Formula; Symmetry; Case; Theory; Remark; Result; observed
Zr3SiO; Cmcm, no. 63; Pb_Zr center (site 2 of 2), 16.7% Pb doping; HISS; -; average DOS within approximately ±0.4 eV of the Fermi level 0.378 states/eV per atom; -
CaCu4Al8; C2/m; -; r2SCAN; -; average DOS within approximately ±0.4 eV of the Fermi level 0.219 states/eV per atom; -
Ag4Cu3Al; R3m; -; SevenNet-0 (machine-learned potential); -; frequency of the lowest Γ-point optical mode (negative values denote imaginary frequencies) 25.66 cm⁻¹; -
Al4Hf2NbC6; R-3m, no. 166; substitutional vanadium on the hafnium site, substituted fraction x = 1/8; r2SCAN; doubtful; energy of substitution 2.2 eV; -
Hf2TiSe3Te3; P3m1; neutral Te vacancy (site 1 of 3), 36-atom cell, from the pure elements; rVV10; -; formation enthalpy 2.9 eV; -
La6RhCo2; P-31m; Zr substituting for La, 1 in 18; HSE06; -; energy of substitution 0.8 eV; -
BaIn3Bi2; C2/m, no. 12; (001) surface plane, 7.9 Å thin film; r2SCAN+SOC; -; work function Φ 2.8 eV; -
Nb6NiAu; Pm-3, no. 200; -; PBEsol; -; average DOS within approximately ±0.4 eV of the Fermi level 1.162 states/eV per atom; -
K3LaBr6; R-3, no. 148; -; PET-OMat-S (machine-learned potential); without LO-TO splitting; highest phonon wavenumber at q = 0 (without LO–TO splitting) 152 cm⁻¹; -
Rb3NaAu2Bi2; Pm; -; HSE06; -; cell volume per atom 37 Å^3/atom; -
PdAu3Cu2In3; P-62m, no. 189; -; r2SCAN; -; average DOS within approximately ±0.2 eV of the Fermi level 0.336 states/eV per atom; -
HgGaSbTe; R3m, no. 160; (11-20) surface plane, 6.6 Å thin film; MS0; -; E_vac − E_CBM 4.6 eV; -
ScSbTe; Pnma; (010) surface, 8.1 Å film; PET-OMAD-S (machine-learned potential); -; surface formation energy 0.8 J m⁻²; -
Y3IrAg2; P-3m1; -; PET-OMat-S (machine-learned potential); without LO-TO splitting; highest phonon wavenumber at q = 0 (without LO–TO splitting) 164 cm⁻¹; -
CoTeS; P3m1, no. 156; sheet, 1 monolayer; LDA; -; average DOS within approximately ±0.2 eV of the Fermi level 0.467 states/eV per atom; -
bismuth cuprate; I4/mmm, no. 139; (100) surface plane, 3.9 Å thin film; HISS; -; work function Φ 4.9 eV; Bi2CuO4 (P4/ncc): work function = 5.79 eV (film, UPS secondary-electron cutoff)
SrScPO; Pmc21, no. 26; O_i^0 center, simulation box of 32 atoms; r2SCAN; -; max. displacement of host atoms 0.415 Å; -
In3P2As; Pmn21, no. 31; (100) surface plane, 6.3 Å thin film; HSE06; -; surface formation energy 0.7 J m⁻²; -
Ru7Ge2Si5; P4/mmm, no. 123; -; PBEsol; -; "average DOS within approximately ±0.4 eV of the Fermi level 0.179 states/eV per atom; VRH shear modulus G 109.3 GPa; E_VRH 288.1 GPa; C11 512.6 GPa; C12 135.5 GPa; C13 149.1 GPa"; -
LaRhNiSi2; P4/nmm, no. 129; -; vdW-DF-cx; doubtful: it includes the strain energy of another functional's geometry; ΔH_f -1.0 eV atom⁻¹; -
MoFe2Al; Fm-3m, no. 225; (110) surface plane, 10.2 Å thin film; PBEsol+SOC; not the ground state; surface formation energy 2.5 J m⁻²; -
Rb2KYF6; P21/c, no. 14; Vac_F^0 center (site 2 of 3), simulation box of 40 atoms; vdW-DF2; -; "total spin moment per cell 1 Bohr magnetons; maximum local spin moment 0.295 Bohr magnetons"; -
PtAg3; R-3m, no. 166; (11-20) surface plane, 4.2 Å thin film; PBEsol; -; surface formation energy 1.5 J m⁻²; -
Ta2NbAsP2; Amm2, no. 38; (010) surface plane, 19.9 Å thin film; MACE-MPA-0 (machine-learned potential); -; surface formation energy 2.2 J m⁻²; -